HSE06 gives Ru_Si in tetragonal SiZr₂ [I4/mcm, no. 140] (1 in 8) a ΔE_sub of 2.04 eV. HSE06 gives a sheet of ZnBi2F12 a computed largest energy gap near the Fermi level of 4.875 eV and a computed energy of the lowest unoccupied state relative to the highest occupied state of 4.421 eV. HISS predicts that a tetragonal Si₃VW₄(101) slab [I4/mcm, no. 140] (6.4 Å film) (remark: doubtful: it includes the strain energy of another functional's geometry) has a surface energy σ of 2.76 J/m2. PBEsol predicts that Bi substituting for Sn (site 2 of 2) in MgSn4Te5 [C2/m] (1 in 12) has a length of lattice vector a of 7.628 Å, a length of lattice vector b of 4.416 Å, a c of 18.16 Å, an average distance from the dopant site to its 6 nearest neighbors of 3.153 Å and a volume change per atom of 0.489 %. GAM gives a monoclinic Ni₃Sb₂Sn₂(010) slab [Cm, no. 8] (10.1 Å film) (remark: doubtful: it includes the strain energy of another functional's geometry) a surface energy σ of 0.73 J/m2. OFR2 predicts that tetragonal SbY₂ [P4/nmm, no. 129] has a density of states within about 0.2 eV of the Fermi energy of 0.792 states/eV per atom. PBEsol gives a cubic BiCaPd(110) slab [F4̄3m, no. 216] (11.8 Å film) a density of states within about 0.2 eV of the Fermi energy of 0.606 states/eV per atom. RS-DDH predicts that F_O (site 2 of 3) in kagome-staircase Ni₃O₈V₂ (1 in 16) (remark: doubtful) has a computed largest energy gap near the Fermi level of 1.895 eV, a computed energy of the lowest unoccupied state relative to the highest occupied state of 1.895 eV, a net μ_spin per cell of 11 Bohr magnetons and a largest on-site spin moment of 1.666 Bohr magnetons. In the lab, undoped Ni3O8V2 (Kagome staircase, commensurate antiferromagnetic state, Cmce) shows a band gap of 2.35 eV (single crystal, 1.6 K, optical absorption). PBEsol gives Nb_Co in B20 CoSi [P2₁3, no. 198] (1 in 16) a ΔE_sub of 2.77 eV. MACE-MPA-0 (machine-learned potential) gives SrPb2B3P3O15 [C2] a volume per atom of 12.2 Å3/atom. r2SCAN+rVV10 predicts that a cubic CdGeLi₂(110) slab [Fm3̄m, no. 225] (6.7 Å film) has a density of states within about 0.2 eV of the Fermi energy of 0.395 states/eV per atom. r2SCAN predicts that monoclinic Cu₂In₂Sn [C2/c, no. 15] has a volume per atom of 20.2 Å3/atom. revPBE0 predicts that tetragonal Cs₂F₄Pd [P4/mmm, no. 123] has a computed largest energy gap near the Fermi level of 4.833 eV and a computed energy of the lowest unoccupied state relative to the highest occupied state of 4.833 eV. PBEsol gives Pb_Sn in orthorhombic Ir₂La₅Sn [Fmmm, no. 69] (1 in 4) a ΔE_sub of 0.38 eV. HSE06 predicts that tetragonal AgMgSr₂ [P4/mmm, no. 123] has a density of states within about 0.2 eV of the Fermi energy of 0.760 states/eV per atom. HSE06 gives the (001) surface of Sr3In2P4 [Pnnm] (4.3 Å film) an EA of 2.60 eV. SG4 predicts that the (110) surface of Ag2BiSbSe4 [Imma] (5.7 Å film) has an EA of 3.48 eV. PBEsol predicts that S_As in tetragonal ordered Mg₀.₅Zn₀.₅SnAs₂ [I4̄, no. 82] (1 in 16) has a ΔE_sub of -0.36 eV. r2SCAN+SOC predicts that the (100) surface of Ti2PtSi2 [P4/mbm] (12.4 Å film) (remark: doubtful: it includes the strain energy of another functional's geometry) has a surface energy σ of 2.11 J/m2. PBEsol predicts that a neutral Sn-on-Se antisite (next to 6 Sn) in CdSn3Se4 [R-3m] (32-atom cell, from the pure elements) (remark: doubtful) has a ΔEf of 1.65 eV. PBEsol gives Cu5Zn6 [Immm] a softest optical mode frequency at q = 0 (negative if unstable) of 51.18 1/cm. r2SCAN predicts that cubic ordered K₁.₇₅Li₀.₂₅O [P4̄3m, no. 215] has a ΔEf of -1.15 eV atom⁻¹. PBEsol gives triclinic CuO₄W (remark: not the ground state; doubtful: the pseudopotential, basis or grid may have caused an error) a computed largest energy gap near the Fermi level of 0.718 eV and a computed energy of the lowest unoccupied state relative to the highest occupied state of 0.718 eV. When CuO4W (P-1) is measured, the band gap is 2.3 eV. mBEEF gives Geᵢ⁰ in orthorhombic Ge₂Si [C222₁, no. 20] (24-atom cell, Ge-rich) (remark: doubtful: it includes the strain energy of another functional's geometry) a ΔEf of 2.62 eV. r2SCAN gives a tetragonal AgCu₄(001) slab [P4/nmm, no. 129] (17.1 Å film) a computed band gap of 0.00 eV. PBEsol predicts that S_O (site 2 of 2) in fergusonite LaNbO₄ (1 in 16) has a ΔE_sub of 3.56 eV. GAM gives orthorhombic AsO₈PSc₂ [Amm2, no. 38] a compression modulus of 84 GPa. PBEsol predicts that a tetragonal AlSc₂Y(110) slab [P4mm, no. 99] (11.7 Å film) has a density of states within about 0.2 eV of the Fermi energy of 1.391 states/eV per atom. PET-OMat-S (machine-learned potential) gives K substituting for Ti in Ti3Sn [Pm-3m] (1 in 24) a ΔE_sub of 3.71 eV. HSE06 gives an orthorhombic ordered In₀.₅Al₀.₅As₀.₅Sb₀.₅(100) slab [Pmmn, no. 59] (17.5 Å film) a computed band gap of 0.00 eV. PBEsol predicts that a monoclinic FeGeYb(010) slab [C2/m, no. 12] (8.2 Å film) has a surface energy σ of 1.53 J/m2. AM05+SOC gives tetragonal Al₄CoRh₂ [P4/mmm, no. 123] a density of states within about 0.4 eV of the Fermi energy of 0.468 states/eV per atom.